DFT-PBEsol predicts that Sn$_3$Si$_7$ (space group R3m, rhombohedral) (-2.4% biaxial (0001) strain at constant perpendicular cell length) (remark: without LO-TO splitting) has a highest optical phonon frequency at Γ of 485 cm-1. DFT-PBEsol predicts that BC$_2$N (space group P222$_1$, orthorhombic) (uniaxially strained by -1% along [001]) (remark: without LO-TO splitting) has a highest optical phonon frequency at Γ of 1250 cm-1. MACE-MPA-0+D3(BJ) (machine-learned potential) gives K$_2$ClBr (space group R-3m, rhombohedral) (remark: without LO-TO splitting) a highest optical phonon frequency at Γ of 150 cm-1. DFT-PBE gives Sr2Ta2O7 (space group Fd-3m) (on the lattice of Ca2Ta2O7) (remark: without LO-TO splitting) a highest optical phonon frequency at Γ of 890 cm-1. PET-OMAD-S (machine-learned potential) gives InGa$_2$Sb$_3$ (space group Imm2, orthorhombic) (remark: without LO-TO splitting) a highest optical phonon frequency at Γ of 209 cm-1. MACE-MPA-0 (machine-learned potential) gives MnFePtNi (space group P3m1, trigonal) (remark: without LO-TO splitting) a highest optical phonon frequency at Γ of 224 cm-1. MACE-MPA-0 (machine-learned potential) gives Hf$_4$Ga$_3$Al (space group Pmmm, orthorhombic) (remark: without LO-TO splitting) a highest optical phonon frequency at Γ of 281 cm-1. MACE-MPA-0 (machine-learned potential) gives TaVSe$_5$ (space group I4mm, tetragonal) (remark: without LO-TO splitting) a highest optical phonon frequency at Γ of 278 cm-1. DFT (LDA) predicts that GaAl$_2$As$_2$Sb (space group P3m1, trigonal) (remark: without LO-TO splitting) has a highest optical phonon frequency at Γ of 370 cm-1. SevenNet-0 (machine-learned potential) gives La$_2$S$_2$Te (space group P-3m1, trigonal) (remark: without LO-TO splitting) a highest optical phonon frequency at Γ of 208 cm-1. SevenNet-0 (machine-learned potential) predicts that Sn$_3$Se$_2$Te (space group P-3m1, trigonal) (remark: without LO-TO splitting) has a highest optical phonon frequency at Γ of 161 cm-1. PET-OMAD-S (machine-learned potential) gives MgLa$_6$Al (space group P4/mmm, tetragonal) (remark: without LO-TO splitting) a highest optical phonon frequency at Γ of 177 cm-1. PET-MAD-S 1.6+D3(BJ) (machine-learned potential) predicts that wurtzite mercury telluride (remark: without LO-TO splitting) has a highest optical phonon frequency at Γ of 144 cm-1. As measured, HgTe (zinc blende, F-43m) has a highest zone-centre phonon of 116 cm⁻¹ (film, 1.5 K, resonant Raman scattering). r2SCAN+rVV10 predicts that InGa$_3$TeSe$_3$ (space group P3m1, trigonal) (remark: without LO-TO splitting) has a highest optical phonon frequency at Γ of 297 cm-1. DFT-r2SCAN predicts that Mg2SeTe (space group Pmn21) (remark: without LO-TO splitting) has a highest optical phonon frequency at Γ of 297 cm-1. DFT-PBEsol predicts that In$_3$Ga$_2$P$_3$As$_2$ (space group R3m, rhombohedral) (1 GPa) (remark: without LO-TO splitting) has a highest optical phonon frequency at Γ of 340 cm-1. SevenNet-0 (machine-learned potential) predicts that SiO2 (space group I41/amd) (remark: without LO-TO splitting) has a highest optical phonon frequency at Γ of 882 cm-1. Experiment gives SiO2 (P42/mnm) a highest zone-centre phonon of 966.2 cm⁻¹ (Raman). SevenNet-l3i5 (machine-learned potential) gives rutile SnO2 (space group P42/mnm) (+2.4% biaxial strain in the (110) plane) (remark: without LO-TO splitting) a highest optical phonon frequency at Γ of 692 cm-1. Experimentally, unstrained SnO2 (rutile, P42/mnm) has a highest zone-centre phonon of 782 cm⁻¹ (single crystal, B2g). GFN1-xTB (tight binding) gives CuPt-ordered Ga$_2$PAs ((0001) biaxial strain, ε = +1%) (remark: without LO-TO splitting) a highest optical phonon frequency at Γ of 302 cm-1. PET-MAD-S 1.6 (machine-learned potential) gives Hf$_4$Al$_2$CN (space group P-3m1, trigonal) (remark: without LO-TO splitting) a highest optical phonon frequency at Γ of 612 cm-1. DFT-PBEsol gives a sheet of CdCl2 (remark: without LO-TO splitting) a highest optical phonon frequency at Γ of 234 cm-1. PW91 gives B2 ScRu (space group Pm-3m) (+3% uniaxial strain along [110]) (remark: without LO-TO splitting) a highest optical phonon frequency at Γ of 222 cm-1. DFT-PBE gives Cu$_2$O (cuprous oxide) (space group Pn-3m, cubic) (remark: without LO-TO splitting) a highest optical phonon frequency at Γ of 603 cm-1. Measurements on Cu2O (Pn-3m) find a highest zone-centre phonon of 605 cm⁻¹ (cuprite, single crystal, infrared reflectance with Kramers-Kronig transformation). PET-OMAD-S (machine-learned potential) gives B$_2$NP (space group R3m, rhombohedral) (remark: without LO-TO splitting) a highest optical phonon frequency at Γ of 995 cm-1.